Simulation summary

Task: estimate the DFT-r2SCAN result for ordered TiGe0.5Si1.5 (space group P4/nmm).
Answer: density ρ 4.799 g/cm3, avg. NN distance r_NN 2.653 angstrom, lattice parameter a 4.563 angstrom, unit-cell parameter c 8.399 angstrom and average Ti-site bond length (10 nearest neighbors) 2.708 angstrom

Q: What does DFT-r2SCAN give for LiHfPtGa (space group F-43m)?
A: The density ρ is 12.19 g/cm3, the avg. NN distance r_NN is 2.711 angstrom, the lattice parameter a is 6.260 angstrom and the average Ga-site bond length (8 nearest neighbors) is 2.711 angstrom.

Q: What does HSE06+D3 give for BTe (space group Fmm2)?
A: The density ρ is 5.411 g/cm3, the avg. NN distance r_NN is 1.998 angstrom, the lattice parameter a is 3.527 angstrom, the b-axis length is 15.79 angstrom, the unit-cell parameter c is 6.101 angstrom and the average Te-site bond length (3 nearest neighbors) is 2.284 angstrom.

Task: estimate the rVV10 result for SnGeSc2S5 (space group R3m).
Answer: density ρ 3.515 g/cm3, avg. NN distance r_NN 2.558 angstrom, lattice parameter a 3.756 angstrom, unit-cell parameter c 51.22 angstrom and average Sc-site bond length (6 nearest neighbors) 2.626 angstrom

Q: What does DFT-PBEsol give for Pb4MgSe3S2 (space group Immm)?
A: The density ρ is 7.446 g/cm3, the avg. NN distance r_NN is 2.887 angstrom, the lattice parameter a is 4.132 angstrom, the b-axis length is 5.936 angstrom, the unit-cell parameter c is 20.99 angstrom and the mean bond length at the S site for 6-fold coordination is 2.914 angstrom.

Task: estimate the DFT-r2SCAN result for Hg3MgS2Se2 (space group Fmm2).
Answer: density ρ 6.558 g/cm3, avg. NN distance r_NN 2.534 angstrom, lattice parameter a 8.458 angstrom, b-axis length 8.483 angstrom, unit-cell parameter c 11.97 angstrom and average Hg-site bond length (4 nearest neighbors) 2.622 angstrom

Q: What does DFT-HSE06 give for Ba2GeSe4 (space group P21/m)?
A: The density ρ is 4.965 g/cm3, the avg. NN distance r_NN is 2.614 angstrom, the lattice parameter a is 7.150 angstrom, the b-axis length is 7.129 angstrom, the unit-cell parameter c is 9.177 angstrom and the conventional-cell β is 108.5 deg.
As measured, it has a = 6.996, b = 7.094, c = 9.174 Å (diffraction structure determination, on the paper's own axes).

Task: estimate the DFT-r2SCAN result for ZnSn2PbSe2S2 (space group Cm).
Answer: density ρ 5.580 g/cm3, avg. NN distance r_NN 2.545 angstrom, lattice parameter a 15.74 angstrom, b-axis length 4.062 angstrom, unit-cell parameter c 7.089 angstrom and conventional-cell β 106.1 deg

Task: estimate the DFT-r2SCAN result for Ni2AgMo (space group I-4m2).
Answer: density ρ 10.10 g/cm3, avg. NN distance r_NN 2.569 angstrom, lattice parameter a 3.633 angstrom, unit-cell parameter c 8.001 angstrom and average Ag-site bond length (12 nearest neighbors) 2.658 angstrom

Q: What does r²SCAN+D3(BJ) give for SnCuS3 (space group R-3)?
A: The density ρ is 4.461 g/cm3, the avg. NN distance r_NN is 2.256 angstrom, the lattice parameter a is 6.223 angstrom, the unit-cell parameter c is 18.54 angstrom and the average Cu-site bond length (3 nearest neighbors) is 2.180 angstrom.

Task: estimate the DFT-PBEsol result for ErSrMg4 (space group I-4m2).
Answer: density ρ 3.450 g/cm3, avg. NN distance r_NN 3.268 angstrom, mean bond length at the Sr site for 16-fold coordination 3.683 angstrom and mean bond length at the Er site for 16-fold coordination 3.681 angstrom

Task: estimate the DFT-HSE06 result for SnPtLuLi (space group F-43m).
Answer: density ρ 11.37 g/cm3, avg. NN distance r_NN 2.864 angstrom, lattice parameter a 6.615 angstrom and average Pt-site bond length (8 nearest neighbors) 2.864 angstrom

Task: estimate the DFT-r2SCAN result for AuFe4Ti (space group F-43m) (remark: doubtful).
Answer: density ρ 9.652 g/cm3, avg. NN distance r_NN 2.546 angstrom, lattice parameter a 6.856 angstrom and average Ti-site bond length (16 nearest neighbors) 2.872 angstrom

Task: estimate the DFT-r2SCAN result for Zn4Pt2Ba (space group I4/mmm).
Answer: density ρ 10.70 g/cm3, avg. NN distance r_NN 2.634 angstrom, lattice parameter a 6.667 angstrom, unit-cell parameter c 5.508 angstrom and average Zn-site bond length (11 nearest neighbors) 2.877 angstrom

Q: What does DFT-r2SCAN give for HfSi2 (space group P6422)?
A: The density ρ is 8.112 g/cm3, the avg. NN distance r_NN is 2.666 angstrom, the lattice parameter a is 4.938 angstrom, the unit-cell parameter c is 6.823 angstrom and the average Hf-site bond length (10 nearest neighbors) is 2.793 angstrom.
Experiment gives HfSi2 (C49, Cmcm) a density of 8030 kg/m³.

Task: estimate the DFT-r2SCAN result for Hf2CsN3 (space group P-3m1).
Answer: density ρ 9.687 g/cm3, avg. NN distance r_NN 2.332 angstrom, lattice parameter a 3.299 angstrom, unit-cell parameter c 9.675 angstrom and average Cs-site bond length (6 nearest neighbors) 3.140 angstrom

Q: What does DFT-PBEsol give for Y2TeS (space group R3m)?
A: The density ρ is 5.848 g/cm3, the avg. NN distance r_NN is 2.799 angstrom, the lattice parameter a is 3.963 angstrom, the unit-cell parameter c is 21.14 angstrom and the average Y-site bond length (6 nearest neighbors) is 2.897 angstrom.

Task: estimate the DFT-r2SCAN result for HfAuZn2 (space group Fm-3m).
Answer: density ρ 12.97 g/cm3, avg. NN distance r_NN 2.761 angstrom, lattice parameter a 6.376 angstrom and average Hf-site bond length (8 nearest neighbors) 2.761 angstrom

Task: estimate the DFT-r2SCAN result for Pd3Pt3Cu2 (space group Immm).
Answer: density ρ 15.07 g/cm3, avg. NN distance r_NN 2.639 angstrom, lattice parameter a 3.836 angstrom, b-axis length 3.930 angstrom, unit-cell parameter c 15.08 angstrom and mean bond length at the Pt site for 12-fold coordination 2.738 angstrom

Q: What does DFT-HSE06 give for BeCd4SeTe4 (space group I-4m2)?
A: The density ρ is 5.579 g/cm3, the avg. NN distance r_NN is 2.689 angstrom, the lattice parameter a is 4.412 angstrom, the unit-cell parameter c is 32.05 angstrom and the average Be-site bond length (4 nearest neighbors) is 2.541 angstrom.

Q: What does DFT-r2SCAN give for MgCd2S2Te (space group Imm2)?
A: The density ρ is 4.413 g/cm3, the avg. NN distance r_NN is 2.570 angstrom, the lattice parameter a is 4.299 angstrom, the b-axis length is 4.311 angstrom, the unit-cell parameter c is 17.91 angstrom and the average Mg-site bond length (4 nearest neighbors) is 2.621 angstrom.

Q: What does DFT-r2SCAN give for SnThK2Se2S2 (space group P2/m)?
A: The density ρ is 4.518 g/cm3, the avg. NN distance r_NN is 2.953 angstrom, the lattice parameter a is 7.475 angstrom, the b-axis length is 4.321 angstrom, the unit-cell parameter c is 7.804 angstrom and the conventional-cell β is 108.4 deg.

Task: estimate the r²SCAN+rVV10 result for Pb4At5I3 (space group Cm).
Answer: density ρ 7.142 g/cm3, avg. NN distance r_NN 3.270 angstrom, lattice parameter a 29.88 angstrom, b-axis length 4.590 angstrom, unit-cell parameter c 7.942 angstrom and conventional-cell β 105.3 deg

Q: What does DFT-r2SCAN give for ordered Zn0.5Cd0.5Br2 (space group P2221)?
A: The density ρ is 4.203 g/cm3, the avg. NN distance r_NN is 2.489 angstrom, the lattice parameter a is 5.936 angstrom, the b-axis length is 11.27 angstrom and the average Br-site bond length (2 nearest neighbors) is 2.522 angstrom.

Q: What does DFT-HSE06 give for LaKGe2O6 (space group Imm2)?
A: The density ρ is 6.375 g/cm3, the avg. NN distance r_NN is 2.034 angstrom, the lattice parameter a is 5.365 angstrom, the b-axis length is 7.578 angstrom, the unit-cell parameter c is 5.372 angstrom and the average Ge-site bond length (6 nearest neighbors) is 1.899 angstrom.

Q: What does DFT-PBEsol give for Fe2Pt3Ni (space group C2/m)?
A: The density ρ is 15.76 g/cm3, the avg. NN distance r_NN is 2.620 angstrom, the lattice parameter a is 8.236 angstrom, the b-axis length is 3.810 angstrom, the unit-cell parameter c is 5.281 angstrom and the conventional-cell β is 106.1 deg.

Q: What does DFT-r2SCAN give for Cs5Rb3Te4 (space group Pm)?
A: The density ρ is 3.890 g/cm3, the avg. NN distance r_NN is 3.732 angstrom, the lattice parameter a is 9.326 angstrom, the b-axis length is 5.784 angstrom, the unit-cell parameter c is 11.33 angstrom and the conventional-cell β is 90.03 deg.

Q: What does DFT-r2SCAN give for Pt3AgCa2 (space group R-3m)?
A: The density ρ is 11.12 g/cm3, the avg. NN distance r_NN is 2.879 angstrom, the lattice parameter a is 5.484 angstrom, the unit-cell parameter c is 13.30 angstrom and the average Ag-site bond length (6 nearest neighbors) is 2.724 angstrom.

Q: What does DFT-r2SCAN give for Pd2Pt8WCr (space group Fmmm)?
A: The density ρ is 18.49 g/cm3, the avg. NN distance r_NN is 2.722 angstrom, the lattice parameter a is 5.505 angstrom, the b-axis length is 7.870 angstrom, the unit-cell parameter c is 16.66 angstrom and the mean bond length at the W site for 12-fold coordination is 2.747 angstrom.

Task: estimate the DFT-r2SCAN result for AuGaS2 (space group P42/m).
Answer: density ρ 4.811 g/cm3, avg. NN distance r_NN 2.306 angstrom, lattice parameter a 6.097 angstrom, unit-cell parameter c 6.144 angstrom and average Ga-site bond length (4 nearest neighbors) 2.317 angstrom

Task: estimate the DFT-r2SCAN result for Mo4Si2CN (space group P-3m1).
Answer: density ρ 7.690 g/cm3, avg. NN distance r_NN 2.250 angstrom, lattice parameter a 3.040 angstrom, unit-cell parameter c 12.57 angstrom and average Mo-site bond length (3 nearest neighbors) 2.138 angstrom

Task: estimate the DFT-r2SCAN result for NiAs-type MgSe.
Answer: density ρ 4.173 g/cm3, avg. NN distance r_NN 2.739 angstrom, lattice parameter a 3.846 angstrom, unit-cell parameter c 6.416 angstrom and shortest Mg nearest-neighbor distance 2.739 angstrom
Measurements on MgSe (rock salt, Fm-3m) find a density of 4.2 g/cm³.